| Formula | Symmetry | Case | Theory | Cell volume per atom [Å^3/atom] | measured |
|---|---|---|---|---|---|
| Al<sub>3</sub>PAs<sub>2</sub> | #44 | - | r²SCAN | 22.1 | - |
| β-HgS | F-43m | - | PBE+D3 | 26.0 | volume 25.05 Å³/atom (diffraction) |
| ordered SnS<sub>0.25</sub>Se<sub>0.75</sub> | #123 | - | GGA-PBEsol | 25.6 | - |
| NbCrN<sub>2</sub> | #25 | +1.2% strain applied along the [001] axis | GGA-PBEsol | 9.4 | - |
| In<sub>3</sub>Ga<sub>2</sub>AlN<sub>6</sub> | #8 | -1% strain applied along the [001] axis | GGA-PBE | 13.6 | - |
| Pb<sub>6</sub>SiO<sub>8</sub> | #186 | - | SevenNet-l3i5 (machine-learned potential) | 20.9 | - |
| VNbCP | #187 | -2.4% (10-10) biaxial strain | GGA-PBEsol | 11.7 | - |
| TiHfO4 | F-43m | +1% biaxial strain in the (001) plane | GGA-PBEsol | 26.8 | - |